First-principles data

AM05 predicts that Y2Ti3MnAl4C2 (Fmmm) (remark: not the ground state) has a magnetic moment per atom of 0.15 μ_B/atom.
DFT-PBEsol gives Pt3In intermetallic (P6_3/mmc, hexagonal) a formation energy from the elements of -0.32 eV atom⁻¹.
MACE-MPA-0 (machine-learned potential) predicts that the zinc hafnium tin oxide Zn2HfSnO6 (P2_1/c, monoclinic) has a bulk elastic modulus of 177 GPa.
PET-OMat-S (machine-learned potential) predicts that K2Ga2GeO6 (C2/m) (at 9 GPa) has a softest optical mode frequency at q = 0 (negative if unstable) of 116.2 cm⁻¹.
WC gives RhPdCuAl intermetallic (F-43m, cubic) (at 12 gigapascals) a DOS within ~0.2 eV of E_F of 0.265 states/eV per atom and a mean Fermi speed of 6.471 10⁵ m/s.
DFT-PBEsol predicts that RbMg4P2As (P4/mmm, tetragonal) (uniaxial strain ε = +2.4% along [100]) has a softest optical mode frequency at q = 0 (negative if unstable) of 26.15 cm⁻¹.
DFT-HSE06 gives Cs2KRbSe2 (P-4m2) (on the lattice of Cs2KRbTe2) a computed band gap E_g of 2.26 eV.
PBEsol+D3 predicts that Mg2Cd3Se5 (I-4m2) (+1% biaxial strain in the (001) plane, other dimensions held) has an elastic strain energy of 1.939 meV/atom and an average in-plane normal stress (+ tensile, − compressive) of 1.138 GPa.
TASK predicts that the bismuth scandium telluride BiSc3Te6 (R3m, rhombohedral) has a reciprocal of the direction-averaged inverse hole effective mass of 0.631 mₑ.
DFT-r2SCAN gives the tantalum nickel silicide TaNiSi4 (R-3m, rhombohedral) a formation energy from the elements of -0.20 eV atom⁻¹.
DFT-r2SCAN gives the cesium potassium cobalt selenide Cs2KCo3Se6 (C2/m, monoclinic) (remark: doubtful) a reciprocal of the direction-averaged inverse hole effective mass of 2.698 mₑ.
PET-MAD-S 1.6 (machine-learned potential) predicts that GaAl3As3Bi (Pmm2, orthorhombic) has a Hill shear modulus of 35.65 GPa, a modulus of elasticity (Hill average) of 89.40 GPa, a Poisson's ratio (Voigt–Reuss–Hill average) of 0.254, a speed of sound (longitudinal, polycrystalline) of 4.720 km s⁻¹, a polycrystalline shear wave velocity of 2.711 km s⁻¹ and a θ_D from the mean sound velocity of 306.6 K.
MS-PBEl gives La2Ru2GeSi (P4mm, tetragonal) (at 4 gigapascals) a computed band gap E_g of 0.00 eV.
GW (G0W0 from HSE06) gives the sodium barium phosphide Na4BaP2 (R-3m, rhombohedral) (keeping the Na4BaAs2 lattice) a computed direct band gap of 1.489 eV.
PBEsol+D3(BJ) gives Cd3HgS3Te (Pmm2, orthorhombic) (remark: doubtful: it includes the strain energy of another functional's geometry) a formation energy from the elements of -0.44 eV atom⁻¹.
DFT (LDA) gives MgSc2Ni (P4/mmm) a volume per atom of 18.3 Å^3/atom.
PET-MAD-S 1.6 (machine-learned potential) gives Sb4SSe5 (C2/m, monoclinic) a softest optical mode frequency at q = 0 (negative if unstable) of -126.6 cm⁻¹.
DFT-PBEsol gives Ti3Ir intermetallic (Cmcm, orthorhombic) a softest optical mode frequency at q = 0 (negative if unstable) of 118.1 cm⁻¹, an EPC constant λ of 0.474 and a mean free path of electrons at room temperature of 4.440 nm. Experiment gives Ti3Ir (Pm-3n) an electron–phonon coupling constant of 0.65 (polycrystal, by McMillan's formula, inverted McMillan formula from Tc and the Debye temperature).
DFT-r2SCAN predicts that the scandium nitride Sc2N (I4_1/amd, tetragonal) has a DOS within ~0.2 eV of E_F of 0.935 states/eV per atom, a direction-averaged Drude plasma frequency of 2.459 eV, an unscreened plasma energy in the basal plane of 2.240 eV, a Drude plasma frequency for light polarized along c of 2.848 eV, a direction-averaged ρλ of 18.68 10⁻¹⁶ Ω m² and an in-plane ρλ product of 19.79 10⁻¹⁶ Ω m².
AM05 predicts that BaMgAu2Ga intermetallic (I-4m2, tetragonal) has a formation energy from the elements of -0.55 eV atom⁻¹.
DFT-PBEsol gives InAl3N2As2 (Cm, monoclinic) (keeping the GaAl3N2As2 lattice) a computed band gap E_g of 0.00 eV.
DFT-PBEsol gives A15 Nb3Bi a DOS within ~0.4 eV of E_F of 0.682 states/eV per atom and a max. Γ phonon freq. (computed cell) of 220.8 cm⁻¹.
r2SCAN+D3(BJ) gives the copper aluminum selenide CuAl2Se4 (I-42m, tetragonal) (remark: doubtful: it includes the strain energy of another functional's geometry) a formation energy from the elements of -0.73 eV atom⁻¹.
LDA+SOC gives FrNa2AsS4 (I-42m, tetragonal) (under biaxial strain of +1.5% in the (100) plane) a computed direct band gap of 2.054 eV.
DFT-HSE06 gives Mg3ZnSe2Te2 (C2, monoclinic) (remark: doubtful: it includes the strain energy of another functional's geometry) a mixing energy relative to Zn2SeTe and Mg2SeTe in the I-42d structure of 7.152 meV/atom.
PBEsol+U gives BaSr2NiSi2O8 (P-3m1) a volume per atom of 12.8 Å^3/atom.
DFT-r2SCAN gives CrCuTe4 (P2/m) a magnetic moment per atom of 0.49 μ_B/atom.
DFT-PBEsol gives RbYSSe (R3m, rhombohedral) a CBM effective mass of 0.52 mₑ.
DFT-PBEsol predicts that the calcium vanadium oxide Ca3VO4 (P2/c, monoclinic) has a maximum local spin moment of 2.114 μ_B.
r2SCAN+rVV10 predicts that the calcium barium bromide CaBa2Br6 (R-3m, rhombohedral) has a D_calc of 3.866 g/cm³, an average nearest-neighbor distance ⟨d_NN⟩ of 3.130 Å, a unit cell dimension a of 4.733 Å, a unit cell dimension c of 52.75 Å and an average of the 6 shortest interatomic distances from the Ba site of 3.188 Å.
DFT-PBEsol predicts that M-YTaO4 (C2/c, monoclinic) has a bulk elastic modulus of 164 GPa.
DFT-PBEsol predicts that InAl4As3Sb2 (Imm2, orthorhombic) has a formation energy from the elements of -0.23 eV atom⁻¹.